## ScGaAlInN4 (Pm, monoclinic)
optB88-vdW results
V/N: 13.3 Å³/atom

## Y3Si4 (yttrium silicide) (Cmcm, orthorhombic), point defect Ga_{Si} (next to 2 Si), sublattice concentration 1/16
HSE06 results
density of states within about 0.4 eV of the Fermi energy: 0.320 states/eV per atom

## ordered Cs0.5K0.5Au (P4/mmm, tetragonal)
AM05 results
enthalpy of mixing ΔH_mix from the Pm-3m end members CsAu and KAu: 24.06 meV/atom

## YAuSi (yttrium gold silicide) (P31m, trigonal), point defect V_{Y}^0, pure-element reservoirs, 27-atom supercell
r²SCAN results
E_f: 3.94 eV

## ZnInN (zinc indium nitride) (P4/nmm, tetragonal)
r²SCAN results
V/N: 15.4 Å³/atom

## AgRh5Se8 (silver rhodium selenide) (F-43m, cubic), point defect Te_{Se} (next to 4 Rh), dopant: Te, 12.5%
r²SCAN results
unit-cell parameter a: 10.53 Å
⟨d⟩ from the doped site to its 4 NNs: 2.613 Å
relative change in volume per atom: 2.599 %

## sinoite (Si2N2O), point defect Mn_{Si}, sublattice concentration 1/16
PBEsol results
ΔE_sub: 4.49 eV

## Ca3PtGa3Sn2 intermetallic (P-62m, hexagonal), (10-10) surface, slab thickness = 6.2 Å
HSE06 results
remark: doubtful: it includes the strain energy of another functional's geometry
surface energy: 0.83 J/m2

## GdCuCd (P31m)
PBEsol results
density of states within about 0.4 eV of the Fermi energy: 0.969 states/eV per atom
spin polarization around the Fermi energy: -19.93 %
maximum spin magnetic moment on a single atom: 7.041 μ_B

## ZrNb3C3 (zirconium niobium carbide) (R3m, rhombohedral), point defect Ti_{Zr}, sublattice concentration 1/4
r²SCAN results
unit-cell parameter a: 3.165 Å
length of lattice vector c: 31.08 Å
⟨d⟩ from the doped site to its 3 NNs: 2.119 Å
relative change in volume per atom: -1.264 %

## Na2SrO2 (sodium strontium oxide) (P-3m1, trigonal), (11-20) surface, slab thickness = 5.6 Å
r²SCAN results
IP: 3.55 eV

## AsPTe3 (C2/m, monoclinic)
rVV10 results
G_Hill: 22.33 GPa
isotropic Young's modulus in the Voigt–Reuss–Hill (VRH) scheme: 56.09 GPa
maximum zone-centre phonon frequency ω_max of the modelled cell: 232.0 cm-1
ν (Hill average): 0.256

## Au2Cu (Pnma), (100) surface, 8.3 Å film
optPBE-vdW results
remark: doubtful: it includes the strain energy of another functional's geometry
surface energy: 1.11 J/m2

## Ba2Pt3 intermetallic (Cmce, orthorhombic)
PET-OMAD-S (machine-learned potential) results
remark: without LO-TO splitting
ω_max(Γ): 183 cm-1

## Zn2InAl2 intermetallic (I4/mmm, tetragonal), (100) surface, slab thickness = 4.0 Å
HSE06 results
remark: doubtful
density of states within about 0.2 eV of the Fermi energy: 0.497 states/eV per atom

## AuAl intermetallic (I4/mcm, tetragonal), (101) surface, slab thickness = 10.5 Å
PBEsol results
work function φ: 4.23 eV

## TaSn3S7Se (P3m1, trigonal)
rev-vdW-DF2 results
density of states within about 0.4 eV of the Fermi energy: 0.201 states/eV per atom

## Au4LiPd2 (Immm)
PBEsol results
V/N: 15.7 Å³/atom

## InGeTe (R-3m), sheet, 1 layer
r2SCAN+D3(BJ) results
conduction band minimum below the vacuum level: 4.91 eV

## AgAlSeS (I212121, orthorhombic)
GAM results
V/N: 24.5 Å³/atom

## Hg3Zn3Se2Te4 (Cm), neutral Hg vacancy (site 2 of 3), 36-atom cell, from the pure elements
SevenNet-0 (machine-learned potential) results
E_f: 0.42 eV

## MgNbRuAl intermetallic (F-43m, cubic), point defect Ru_{Al}^0, 32 atoms per supercell
r²SCAN results
avg. 1NN radial relaxation around the defect (+ outward, − inward): -0.006 Å
largest displacement magnitude among host-lattice atoms: 0.033 Å

## BaFe2P2O8 (R-3, rhombohedral)
GAM results
maximum spin magnetic moment on a single atom: 3.613 μ_B
experiment: ordered moment 5 μB (for Fe, powder neutron diffraction)

## LuYO4 (lutetium yttrium oxide) (Cm, monoclinic)
HSE06 results
unit-cell parameter a: 6.779 Å
unit-cell parameter b: 3.642 Å
length of lattice vector c: 6.114 Å
density: 7.253 g/cm³
⟨dNN⟩: 1.966 Å
angle between the a and c axes of the conventional cell: 95.86 °